First-principles data

According to DFT-PBEsol, TaW2N3 (P4/mmm) has a volumetric mass density of 13.95 g/cm3, a mean distance to the closest neighbouring atom of 2.055 Å, an a of 4.145 Å, a c-axis lattice parameter of 4.091 Å and an average distance from the W site to its 4 nearest neighbors of 2.059 Å.

According to DFT-r2SCAN, SrLa2Se3 (P-3m1) has a volumetric mass density of 5.708 g/cm3, a mean distance to the closest neighbouring atom of 3.059 Å, an a of 4.349 Å, a c-axis lattice parameter of 10.70 Å and an average distance from the Sr site to its 6 nearest neighbors of 3.105 Å.

At the DFT-PBEsol level, CrGeS2 (R-3m) (remark: not the ground state) shows a volumetric mass density of 4.219 g/cm3, a mean distance to the closest neighbouring atom of 2.390 Å, an a of 3.314 Å, a c-axis lattice parameter of 23.42 Å and an average distance from the Ge site to its 2 nearest neighbors of 2.582 Å.

At the r2SCAN+rVV10 level, hafnium diselenide (R-3m) shows a volumetric mass density of 7.202 g/cm3, a mean distance to the closest neighbouring atom of 2.669 Å, an a of 3.754 Å, a c-axis lattice parameter of 19.07 Å and an average distance from the Hf site to its 6 nearest neighbors of 2.669 Å. In the lab, HfSe2 (P-3m1) shows a density of 7.46 g/cm³.

At the DFT-r2SCAN level, Cs2KPdCl5F (Cm) shows a volumetric mass density of 3.482 g/cm3, a mean distance to the closest neighbouring atom of 2.542 Å, an a of 9.785 Å, a unit-cell parameter b of 11.10 Å, a c-axis lattice parameter of 7.136 Å and a lattice angle β of the conventional cell of 131.6 degrees.

At the DFT-r2SCAN level, ScNbIn (I4mm) shows a volumetric mass density of 6.715 g/cm3, a mean distance to the closest neighbouring atom of 2.973 Å, an a of 3.425 Å, a c-axis lattice parameter of 10.65 Å and an average distance from the Sc site to its 14 nearest neighbors of 3.208 Å.

At the DFT-r2SCAN level, Ag4InSn (Amm2) shows a volumetric mass density of 9.518 g/cm3, a mean distance to the closest neighbouring atom of 2.943 Å, a mean In–neighbor distance (12 nearest neighbors) of 3.032 Å and a mean Sn–neighbor distance (12 nearest neighbors) of 3.037 Å.

According to DFT-r2SCAN, indium oxide (C2/m) has a volumetric mass density of 7.531 g/cm3, a mean distance to the closest neighbouring atom of 2.135 Å, an a of 13.69 Å, a unit-cell parameter b of 3.300 Å, a c-axis lattice parameter of 8.298 Å and a lattice angle β of the conventional cell of 101.5 degrees. In the lab, In2O3 (cubic, Ia-3) shows a density of 7.18 g/cm³ (298 K).

At the DFT-r2SCAN level, TaIn3 (I4/mmm) shows a volumetric mass density of 10.55 g/cm3, a mean distance to the closest neighbouring atom of 2.959 Å, an a of 4.185 Å, a c-axis lattice parameter of 9.443 Å and an average distance from the Ta site to its 12 nearest neighbors of 3.090 Å.

At the DFT-r2SCAN level, WMoRuPt (Pmmm) shows a volumetric mass density of 16.08 g/cm3, a mean distance to the closest neighbouring atom of 2.754 Å, an a of 3.891 Å, a unit-cell parameter b of 3.898 Å, a c-axis lattice parameter of 3.922 Å and an average distance from the W site to its 12 nearest neighbors of 2.760 Å.

According to DFT-r2SCAN, LaRu2As2 (I4/mmm) has a volumetric mass density of 8.538 g/cm3, a mean distance to the closest neighbouring atom of 2.600 Å, an a of 4.175 Å, a c-axis lattice parameter of 10.96 Å and an average distance from the As site to its 5 nearest neighbors of 2.542 Å. In the lab, LaRu2As2 (I4/mmm) shows a = 4.183, c = 10.59 Å (polycrystal).

At the DFT-r2SCAN level, LaMg4Ge3 (P4/mmm) shows a volumetric mass density of 4.306 g/cm3, a mean distance to the closest neighbouring atom of 2.747 Å, an a of 4.474 Å, a c-axis lattice parameter of 8.746 Å and an average distance from the La site to its 16 nearest neighbors of 3.486 Å.